Relaxed structures from a DFT study of Sr on Ge's site in GeO2 (P42/mnm)

They can include metastable forms and reference structures, such as a clean host or a free molecule. Learned potentials proposed many of the starting structures, and made any amorphous part.

A periodic cell (Ge31O64Sr, charge -1, net moment 1 μB), relaxed in HSE06 with forces of up to 0.21 eV/Å left:
96
Lattice="0 8.8233 -5.7402 8.8233 0 -5.7402 -8.8233 0 -5.7402" pbc="T T T"
O 0.875 7.944 -15.623
O -1.373 7.418 -14.332
Ge 0.01 8.809 -14.317
Ge 4.401 8.806 -14.341
O 0.862 3.547 -12.919
O -0.871 5.227 -12.906
Ge -2.212 6.614 -12.907
Ge 2.219 6.604 -12.911
O -3.563 7.957 -12.906
O 0.86 7.954 -12.888
O 5.279 7.958 -12.911
O -1.349 3.015 -11.471
O 3.125 3.122 -11.471
Ge 0.001 4.395 -11.475
Ge -4.466 4.473 -11.457
O 1.362 5.735 -11.486
O 5.669 5.676 -11.467
O -3.073 5.765 -11.47
O 3.077 7.447 -11.481
O -5.794 7.482 -11.484
O -1.354 7.451 -11.481
Ge -4.44 8.806 -11.477
Ge -0.002 8.821 -11.51
Ge 4.416 8.789 -11.476
O -3.584 3.565 -10.061
O -0.859 5.266 -10.051
Ge 2.223 6.583 -10.053
O 0.876 7.934 -10.129
Ge -2.231 2.244 -9.962
Ge 2.245 2.217 -10.042
O 0.835 3.542 -10.035
O 5.271 3.547 -10.008
O -5.293 5.292 -10.032
O 3.545 5.255 -10.036
Ge 6.571 6.533 -10.022
Ge -2.2 6.63 -10.036
Ge -6.683 6.686 -10.03
O -3.558 7.963 -10.043
O 5.276 7.96 -10.035
O -0.967 1.018 -9.637
Ge 0.086 8.775 -8.726
O -3.16 1.413 -8.562
O 1.4 1.357 -8.587
O 5.688 1.387 -8.615
O -5.749 3.07 -8.618
O 3.068 3.074 -8.596
O 7.454 3.062 -8.62
O -1.436 3.177 -8.553
Ge -8.767 4.428 -8.596
Ge -4.427 4.416 -8.603
Ge -0.004 4.405 -8.605
Ge 4.369 4.426 -8.611
O -7.453 5.738 -8.587
O -3.069 5.747 -8.62
O 1.368 5.715 -8.638
O 5.73 5.73 -8.582
O 3.099 7.444 -8.646
O -5.733 7.456 -8.583
O -1.369 7.484 -8.597
Ge 4.415 8.815 -8.61
O 0.899 7.933 -7.393
O -5.256 0.837 -7.183
O 3.585 0.861 -7.151
Ge -6.557 2.22 -7.171
Ge -2.214 2.206 -7.161
Ge 2.202 2.202 -7.171
Ge 6.471 2.287 -7.169
O 0.849 3.549 -7.163
O -3.571 3.555 -7.177
O -0.85 5.244 -7.177
O -5.276 5.265 -7.186
O 3.527 5.284 -7.168
Ge -2.247 6.528 -7.162
Ge 2.154 6.657 -7.202
O -0.861 0.852 -7.127
O 5.222 3.59 -7.148
Sr 8.506 0.24 -5.81
O -3.085 1.343 -5.738
O 1.371 1.347 -5.741
O 5.852 1.284 -5.738
O -7.283 1.455 -5.742
O -1.369 3.054 -5.723
O 3.058 3.075 -5.741
Ge -4.415 4.388 -5.737
Ge 0 4.414 -5.73
O 1.321 5.787 -5.737
O -1.463 7.2 -5.719
O -0.848 0.829 -4.363
O -5.248 0.845 -4.289
O 3.589 0.859 -4.327
Ge -2.238 2.168 -4.322
Ge 2.224 2.203 -4.314
O 0.864 3.548 -4.301
O -0.874 5.196 -4.263
O 1.422 1.339 -2.91
O -0.854 1.256 -1.934

A periodic cell (Ge31O64Sr), relaxed in HSE06 with forces of up to 0.17 eV/Å left:
96
Lattice="0 8.8233 -5.7402 8.8233 0 -5.7402 -8.8233 0 -5.7402" pbc="T T T"
O 1.126 8.342 -15.74
O 1.328 5.852 -14.413
O -1.31 7.459 -14.395
O 0.872 3.502 -12.948
O -0.817 5.258 -12.927
Ge -2.164 6.637 -12.938
Ge 2.197 6.629 -12.938
O -3.535 7.985 -12.928
O 0.847 7.987 -12.916
O 5.314 7.952 -12.906
O 2.887 2.88 -11.472
O -1.321 3.045 -11.494
Ge 0.017 4.385 -11.484
Ge 4.336 4.371 -11.48
Ge -4.395 4.464 -11.514
O 5.612 5.647 -11.497
O 1.345 5.741 -11.507
O -3.03 5.769 -11.506
O 3.071 7.446 -11.501
O -5.711 7.473 -11.502
O -1.326 7.458 -11.498
Ge -4.387 8.822 -11.465
Ge 4.441 8.81 -11.484
O 1.492 0.655 -10.819
O 5.16 3.507 -10.061
O -3.563 3.584 -10.079
O -0.835 5.246 -10.06
O 3.479 5.203 -10.06
O -5.24 5.277 -10.063
Ge 6.537 6.492 -10.059
Ge -6.506 6.62 -10.072
Ge -2.166 6.621 -10.062
Ge 2.198 6.603 -10.068
O 0.866 7.959 -10.093
O 5.298 7.961 -10.054
Ge -2.248 2.281 -9.985
O 0.835 3.459 -10.039
O -3.52 7.943 -10.048
Ge 2.229 2.105 -9.904
O -0.909 1.137 -9.626
O -5.714 3.098 -8.696
O 7.343 3.246 -8.696
O 3.113 7.436 -8.662
Ge 0.017 8.813 -8.664
O -3.161 1.411 -8.57
O 5.743 1.391 -8.632
O 3.061 3.062 -8.57
Ge -4.398 4.424 -8.618
Ge 0.011 4.384 -8.61
Ge 4.372 4.406 -8.617
O -3.078 5.724 -8.63
O 1.364 5.724 -8.646
O 5.743 5.746 -8.604
O -5.69 7.447 -8.598
O -1.371 7.441 -8.61
Ge -4.338 8.819 -8.587
Ge 4.417 8.81 -8.622
Ge -0.05 0.111 -8.508
O -1.484 3.215 -8.538
O 1.379 1.379 -8.438
Ge -6.504 2.265 -7.334
Ge 6.622 2.29 -7.254
O 0.904 7.979 -7.349
O -5.314 0.831 -7.164
Ge -2.24 2.229 -7.158
O -3.674 3.503 -7.159
O 5.248 3.567 -7.177
O -5.36 5.193 -7.197
O -0.836 5.24 -7.203
O 3.54 5.28 -7.186
Ge -2.254 6.485 -7.189
Ge 2.144 6.69 -7.221
O -0.887 0.882 -7.084
O 3.616 0.86 -7.149
Ge 2.242 2.231 -7.115
O 0.872 3.576 -7.143
Sr 8.24 0.176 -5.804
Ge 0.006 0.004 -5.734
O 1.384 1.35 -5.73
O 5.88 1.317 -5.75
O -3.079 1.356 -5.741
O -1.395 3.098 -5.741
O 3.089 3.087 -5.731
Ge 0.002 4.444 -5.745
O 1.335 5.855 -5.726
O -1.448 7.081 -5.742
O -0.842 0.859 -4.369
Ge 2.225 2.205 -4.351
O 3.601 0.858 -4.334
Ge -2.208 2.212 -4.32
O 0.874 3.569 -4.32
O -0.851 5.244 -4.303
O -5.14 0.875 -4.239
O 1.458 1.355 -2.924
Ge -0.008 4.409 -2.899
O -0.804 1.201 -1.91

A periodic cell (Ge31O64Sr, net moment 2 μB), relaxed in DD-RSH-CAM with forces of up to 0.18 eV/Å left:
96
Lattice="0 8.8233 -5.7402 8.8233 0 -5.7402 -8.8233 0 -5.7402" pbc="T T T"
O 0.878 7.659 -15.334
O 1.361 5.773 -14.345
O -1.405 7.471 -14.317
O 0.865 3.618 -12.943
O -0.862 5.266 -12.915
Ge -2.216 6.619 -12.907
Ge 2.224 6.636 -12.907
O -3.594 7.968 -12.892
O 0.837 8.003 -12.879
O 5.241 7.983 -12.933
O 1.491 1.611 -11.482
O -1.319 3.023 -11.483
O 3.144 3.16 -11.482
Ge -0.005 4.414 -11.482
Ge 4.389 4.452 -11.483
O -3.063 5.747 -11.483
O 5.67 5.711 -11.482
O 1.359 5.79 -11.483
O 7.275 7.338 -11.483
O -5.874 7.526 -11.483
O -1.373 7.468 -11.483
O 3.068 7.478 -11.483
Sr -8.557 8.624 -11.484
O -5.214 5.22 -10.069
O -0.863 5.266 -10.051
Ge -2.216 6.619 -10.058
Ge 2.225 6.637 -10.058
O -3.595 7.967 -10.074
O 0.839 8.002 -10.087
Ge -2.162 2.161 -10.025
Ge 2.249 2.302 -10.043
O -3.528 3.531 -10.04
O 0.865 3.619 -10.022
O 5.261 3.576 -10.039
O 3.542 5.271 -10.017
Ge -6.477 6.505 -10.024
Ge 6.548 6.597 -10.046
O 5.242 7.983 -10.032
O -0.896 0.879 -9.848
Ge -4.41 0.017 -8.604
O -3.093 1.38 -8.579
O 1.361 1.363 -8.614
O 5.73 1.38 -8.646
O -5.751 3.076 -8.631
O -1.377 3.088 -8.586
O 3.073 3.076 -8.593
O 7.446 3.089 -8.639
Ge -4.38 4.395 -8.604
Ge -0.041 4.404 -8.605
Ge 4.443 4.395 -8.621
Ge 8.783 4.404 -8.62
O -3.076 5.755 -8.624
O 1.361 5.774 -8.62
O 5.747 5.756 -8.601
O -5.699 7.431 -8.604
O 3.122 7.433 -8.621
O -1.408 7.472 -8.649
Ge -0.102 0.077 -8.49
O 0.873 7.654 -7.631
O -5.278 0.862 -7.18
O 3.557 0.857 -7.176
Ge 2.203 2.196 -7.176
Ge 6.661 2.162 -7.2
Ge -6.575 2.301 -7.182
Ge -2.244 2.251 -7.166
O 5.296 3.531 -7.184
O -3.562 3.576 -7.186
O 0.859 3.583 -7.174
O 3.609 5.22 -7.156
O -5.281 5.271 -7.208
O -0.856 5.273 -7.182
Ge 2.345 6.506 -7.2
Ge -2.275 6.597 -7.179
O -0.891 0.892 -7.097
Ge -0.003 0.003 -5.742
Ge 4.434 0.019 -5.742
Ge -4.411 0.051 -5.742
O 5.795 1.339 -5.742
O -3.093 1.396 -5.742
O 1.35 1.377 -5.742
O -1.38 3.096 -5.742
O 3.071 3.053 -5.742
Ge 4.484 4.323 -5.742
Ge -0.011 4.423 -5.742
O 1.369 5.795 -5.741
O -0.891 0.892 -4.387
O -5.279 0.861 -4.304
O 3.557 0.857 -4.309
Ge 2.202 2.195 -4.308
Ge -2.244 2.25 -4.319
O 0.859 3.582 -4.31
O -0.855 5.274 -4.303
Ge -0.101 0.076 -2.995
Ge -4.41 0.017 -2.881
O 1.36 1.361 -2.87
O -0.897 0.879 -1.639

A periodic cell (Ge31O64Sr, charge -2), relaxed in DD-RSH-CAM with forces of up to 0.12 eV/Å left:
96
Lattice="0 8.8233 -5.7402 8.8233 0 -5.7402 -8.8233 0 -5.7402" pbc="T T T"
O 0.916 7.902 -15.515
O -1.39 7.425 -14.327
Ge 0.004 8.814 -14.282
Ge 4.409 8.822 -14.349
O 0.846 3.557 -12.928
O -0.863 5.246 -12.899
Ge -2.211 6.615 -12.909
Ge 2.216 6.6 -12.909
O -3.574 7.962 -12.904
O 0.851 7.964 -12.863
O 5.257 7.966 -12.927
O -1.32 2.995 -11.48
O 3.128 3.148 -11.48
Ge -0.001 4.387 -11.48
Ge 4.404 4.408 -11.48
O 1.359 5.745 -11.48
O 5.668 5.679 -11.48
O -3.069 5.76 -11.48
O -5.809 7.493 -11.48
O -1.37 7.452 -11.48
O 3.069 7.458 -11.48
Ge -4.44 8.818 -11.48
Ge 4.433 8.815 -11.48
O -3.569 3.558 -10.061
O -0.863 5.246 -10.06
O -5.273 5.268 -10.051
Ge -2.211 6.615 -10.05
Ge 2.216 6.6 -10.05
O -3.574 7.962 -10.055
O 0.851 7.964 -10.097
Ge -2.22 2.216 -9.99
Ge 2.262 2.248 -10.037
O 0.845 3.557 -10.032
O 5.247 3.563 -10.031
O 3.55 5.267 -10.026
Ge 6.564 6.549 -10.037
Ge -6.659 6.652 -10.01
O 5.257 7.966 -10.032
O -0.97 0.983 -9.641
O 5.672 1.408 -8.655
O 7.402 3.152 -8.657
Ge 0.005 8.813 -8.676
O -3.151 1.408 -8.564
O 1.397 1.379 -8.584
O -5.75 3.077 -8.624
O 3.074 3.077 -8.595
O -1.421 3.152 -8.563
Ge -4.423 4.414 -8.613
Ge -0.006 4.409 -8.61
Ge 4.4 4.414 -8.607
Ge 8.818 4.409 -8.609
O -7.444 5.708 -8.577
O -3.082 5.74 -8.624
O 1.38 5.708 -8.642
O 5.741 5.74 -8.595
O -5.716 7.439 -8.577
O -1.39 7.426 -8.633
O 3.107 7.439 -8.643
Ge 4.409 8.822 -8.611
O 0.915 7.902 -7.443
O -5.256 0.849 -7.186
O 3.577 0.859 -7.158
Ge -6.562 2.248 -7.183
Ge -2.224 2.217 -7.164
Ge 2.204 2.206 -7.169
Ge 6.603 2.216 -7.23
O -3.576 3.563 -7.188
O 0.853 3.566 -7.164
O 5.254 3.558 -7.158
O -5.274 5.267 -7.193
O -0.853 5.252 -7.186
O 3.55 5.268 -7.169
Ge -2.259 6.549 -7.183
Ge 2.164 6.652 -7.209
O -0.858 0.854 -7.112
Ge -0.008 0.003 -5.74
Sr 8.667 0.137 -5.74
O 5.834 1.307 -5.74
O -3.081 1.364 -5.74
O 1.369 1.362 -5.739
O -7.258 1.507 -5.74
O -1.374 3.076 -5.74
O 3.056 3.065 -5.74
Ge -0.001 4.434 -5.74
Ge 4.39 4.428 -5.74
O 1.324 5.802 -5.739
O -1.521 7.245 -5.74
O -0.858 0.854 -4.367
O -5.256 0.848 -4.294
O 3.577 0.859 -4.322
Ge -2.224 2.217 -4.315
Ge 2.204 2.206 -4.311
O 0.852 3.566 -4.315
O -0.853 5.252 -4.293
O 1.397 1.379 -2.896
O -0.971 0.983 -1.839

A periodic cell (Ge31O64Sr, charge -1, net moment 1 μB), relaxed in DD-RSH-CAM with forces of up to 0.25 eV/Å left:
96
Lattice="0 8.8233 -5.7402 8.8233 0 -5.7402 -8.8233 0 -5.7402" pbc="T T T"
O 0.883 7.937 -15.59
O -1.387 7.417 -14.328
Ge 0.004 8.815 -14.309
Ge 4.399 8.81 -14.341
O 0.857 3.554 -12.921
O -0.869 5.228 -12.904
Ge -2.215 6.615 -12.904
Ge 2.219 6.599 -12.913
O -3.572 7.961 -12.904
O 0.852 7.962 -12.886
O 5.266 7.959 -12.918
O -1.35 3.014 -11.472
O 3.131 3.127 -11.471
Ge 0.001 4.395 -11.475
Ge -4.463 4.469 -11.455
O 1.366 5.736 -11.488
O 5.668 5.669 -11.467
O -3.073 5.767 -11.47
O 3.077 7.442 -11.486
O -5.805 7.489 -11.482
O -1.362 7.451 -11.481
Ge -4.44 8.81 -11.476
Ge 4.417 8.791 -11.477
O -3.58 3.566 -10.058
Ge 2.233 6.576 -10.059
O 0.883 7.931 -10.142
Ge -2.223 2.235 -9.965
Ge 2.251 2.231 -10.037
O 0.837 3.554 -10.033
O 5.263 3.553 -10.005
O -5.287 5.283 -10.033
O -0.859 5.261 -10.05
O 3.55 5.253 -10.035
Ge 6.566 6.539 -10.026
Ge -2.202 6.63 -10.04
Ge -6.681 6.679 -10.025
O -3.567 7.965 -10.043
O 5.264 7.964 -10.033
O -0.967 0.996 -9.658
Ge 0.1 8.752 -8.748
O -3.15 1.41 -8.56
O 1.397 1.373 -8.585
O 5.689 1.392 -8.613
O 7.45 3.049 -8.612
O -5.752 3.067 -8.619
O 3.069 3.077 -8.594
O -1.425 3.159 -8.553
Ge -8.787 4.419 -8.598
Ge -4.425 4.413 -8.606
Ge -0.005 4.408 -8.605
Ge 4.371 4.429 -8.611
O -7.453 5.732 -8.586
O 1.376 5.716 -8.641
O 5.731 5.735 -8.587
O -3.067 5.751 -8.617
O -5.734 7.449 -8.583
O 3.101 7.437 -8.647
O -1.37 7.47 -8.606
Ge 4.413 8.818 -8.61
O 0.913 7.922 -7.423
O -5.255 0.842 -7.183
O 3.581 0.856 -7.152
Ge -6.553 2.233 -7.172
Ge -2.219 2.211 -7.156
Ge 2.2 2.207 -7.169
Ge 6.471 2.304 -7.171
O -3.571 3.557 -7.182
O 0.85 3.562 -7.16
O -0.853 5.245 -7.177
O -5.272 5.26 -7.192
O 3.533 5.28 -7.165
Ge -2.256 6.53 -7.161
Ge 2.167 6.648 -7.206
O -0.859 0.851 -7.126
O 5.218 3.596 -7.148
Ge -0.005 -0.001 -5.769
Sr 8.573 0.185 -5.795
O 5.85 1.297 -5.746
O -3.076 1.35 -5.73
O 1.37 1.356 -5.743
O -7.28 1.485 -5.74
O -1.37 3.054 -5.721
O 3.056 3.072 -5.739
Ge -4.411 4.388 -5.74
Ge -0.002 4.421 -5.73
O 1.318 5.801 -5.738
O -1.495 7.224 -5.724
O -0.836 0.821 -4.354
O -5.25 0.846 -4.289
O 3.585 0.856 -4.326
Ge -2.235 2.187 -4.308
Ge 2.216 2.204 -4.315
O 0.859 3.557 -4.305
O -0.87 5.209 -4.269
O 1.409 1.35 -2.91
O -0.873 1.182 -1.903

A periodic cell (Ge31O64Sr), relaxed in DD-RSH-CAM with forces of up to 0.25 eV/Å left:
96
Lattice="0 8.8233 -5.7402 8.8233 0 -5.7402 -8.8233 0 -5.7402" pbc="T T T"
O 1.139 8.357 -15.698
O 1.336 5.852 -14.411
O -1.319 7.453 -14.385
O 0.872 3.511 -12.952
O -0.817 5.252 -12.929
Ge -2.166 6.636 -12.938
Ge 2.199 6.626 -12.94
O -3.543 7.987 -12.926
O 0.845 7.994 -12.916
O 5.305 7.955 -12.91
O 2.875 2.865 -11.473
O -1.319 3.034 -11.499
Ge 0.016 4.382 -11.486
Ge 4.347 4.381 -11.479
Ge -4.387 4.456 -11.516
O 5.616 5.649 -11.496
O 1.346 5.746 -11.508
O -3.029 5.769 -11.506
O 3.066 7.44 -11.502
O -5.719 7.474 -11.498
O -1.33 7.452 -11.499
Ge 4.439 8.813 -11.484
O 1.497 0.652 -10.773
O 5.161 3.515 -10.062
O -3.557 3.584 -10.079
O -0.835 5.239 -10.062
O 3.484 5.2 -10.062
O -5.231 5.27 -10.067
Ge 6.535 6.5 -10.056
Ge -6.494 6.609 -10.068
Ge -2.17 6.618 -10.065
Ge 2.199 6.6 -10.069
O -3.524 7.944 -10.05
O 0.863 7.965 -10.1
O 5.285 7.962 -10.053
Ge -2.242 2.273 -9.983
O 0.834 3.468 -10.036
Ge 2.234 2.109 -9.896
O -0.928 1.11 -9.629
O -5.711 3.099 -8.701
O 7.358 3.225 -8.697
O 3.111 7.432 -8.663
Ge 0.012 8.812 -8.678
O -3.162 1.416 -8.568
O 5.735 1.401 -8.637
O 3.064 3.059 -8.566
Ge -4.394 4.421 -8.619
Ge 0.007 4.388 -8.609
Ge 4.373 4.404 -8.617
O -3.078 5.724 -8.627
O 1.365 5.727 -8.648
O 5.745 5.749 -8.607
O -5.688 7.439 -8.598
O -1.375 7.429 -8.618
Ge -4.338 8.821 -8.589
Ge 4.415 8.812 -8.622
Ge -0.047 0.123 -8.502
O -1.473 3.2 -8.538
O 1.373 1.405 -8.429
O 0.912 7.981 -7.378
Ge -6.498 2.274 -7.341
Ge 6.621 2.282 -7.258
O -5.312 0.832 -7.169
Ge -2.243 2.228 -7.158
O -3.672 3.508 -7.158
O 5.254 3.57 -7.179
O -5.352 5.189 -7.195
O -0.84 5.241 -7.199
O 3.549 5.272 -7.185
Ge -2.257 6.489 -7.191
Ge 2.147 6.691 -7.227
O -0.887 0.878 -7.082
O 3.615 0.854 -7.149
Ge 2.239 2.237 -7.109
O 0.871 3.591 -7.14
Sr 8.296 0.172 -5.801
Ge -4.388 -0.001 -5.725
Ge 0.004 0.004 -5.738
O 5.881 1.32 -5.75
O -3.079 1.359 -5.741
O 1.384 1.36 -5.728
O -1.399 3.092 -5.741
O 3.09 3.083 -5.732
Ge -0.001 4.448 -5.745
O 1.341 5.866 -5.728
O -1.481 7.104 -5.742
O -0.842 0.852 -4.375
Ge 2.224 2.208 -4.354
O 3.599 0.855 -4.332
Ge -2.211 2.213 -4.322
O 0.874 3.583 -4.323
O -0.852 5.246 -4.306
O -5.138 0.869 -4.236
O 1.452 1.377 -2.926
Ge -0.013 4.411 -2.902
O -0.842 1.159 -1.916

A periodic cell (Ge31O64Sr, charge -2), relaxed in r2SCAN with forces of up to 0.13 eV/Å left:
96
Lattice="0 8.8233 -5.7402 8.8233 0 -5.7402 -8.8233 0 -5.7402" pbc="T T T"
O 0.92 7.898 -15.546
O -1.371 7.439 -14.331
Ge 0.007 8.811 -14.293
Ge 4.409 8.821 -14.349
O 0.848 3.54 -12.928
O -0.867 5.256 -12.898
Ge -2.208 6.616 -12.908
Ge 2.213 6.603 -12.911
O -3.559 7.96 -12.905
O 0.864 7.95 -12.867
O 5.275 7.965 -12.928
O -1.324 3.006 -11.48
O 3.117 3.136 -11.48
Ge 0.001 4.382 -11.48
Ge 4.404 4.409 -11.48
O 1.355 5.733 -11.479
O 5.68 5.693 -11.48
O -3.075 5.755 -11.48
O -5.786 7.483 -11.48
O -1.353 7.464 -11.48
O 3.081 7.463 -11.48
Ge -4.439 8.82 -11.48
Ge -0.004 8.822 -11.48
Ge 4.436 8.815 -11.48
O -3.571 3.561 -10.065
O -0.867 5.256 -10.062
Ge -2.208 6.615 -10.052
O -3.559 7.96 -10.055
O 0.864 7.951 -10.092
Ge -2.234 2.229 -9.995
Ge 2.253 2.239 -10.037
O 0.848 3.54 -10.032
O 5.257 3.555 -10.036
O -5.284 5.279 -10.049
O 3.546 5.271 -10.033
Ge -6.645 6.638 -10.018
Ge 2.213 6.603 -10.049
Ge 6.576 6.561 -10.038
O 5.275 7.965 -10.032
O -0.985 0.996 -9.639
O 5.647 1.417 -8.651
O 7.394 3.176 -8.652
Ge 0.007 8.811 -8.665
O -3.177 1.417 -8.568
O 1.382 1.361 -8.588
O -5.749 3.08 -8.629
O 3.074 3.08 -8.591
O -1.43 3.177 -8.567
Ge -4.423 4.415 -8.611
Ge -0.004 4.408 -8.61
Ge 4.4 4.415 -8.608
O -7.441 5.691 -8.579
O -3.085 5.74 -8.63
O 1.383 5.691 -8.641
O 5.739 5.74 -8.59
O -5.699 7.435 -8.578
O -1.371 7.439 -8.629
O 3.125 7.435 -8.641
Ge 4.409 8.821 -8.61
O 0.919 7.897 -7.413
O -5.27 0.848 -7.187
O 3.565 0.863 -7.157
Ge -6.57 2.239 -7.183
Ge -2.221 2.213 -7.169
Ge 2.203 2.202 -7.168
Ge 6.59 2.228 -7.224
O 0.855 3.55 -7.164
O -3.567 3.555 -7.183
O 5.252 3.561 -7.154
O -5.277 5.271 -7.187
O -0.853 5.265 -7.187
O 3.539 5.279 -7.171
Ge -2.248 6.56 -7.182
Ge 2.178 6.638 -7.202
O -0.867 0.862 -7.12
Sr 8.646 0.162 -5.74
O 1.356 1.345 -5.74
O 5.819 1.312 -5.74
O -3.091 1.357 -5.739
O -7.276 1.475 -5.74
O -1.367 3.086 -5.74
O 3.06 3.071 -5.74
Ge -0.004 4.432 -5.74
Ge 4.386 4.432 -5.74
O 1.334 5.779 -5.74
O -1.486 7.266 -5.74
O -0.867 0.862 -4.359
O -5.27 0.848 -4.292
O 3.565 0.863 -4.323
Ge -2.22 2.213 -4.31
Ge 2.203 2.202 -4.312
O 0.855 3.55 -4.315
O -0.854 5.265 -4.292
O 1.382 1.361 -2.891
Ge -0.004 4.408 -2.869
O -0.986 0.995 -1.839
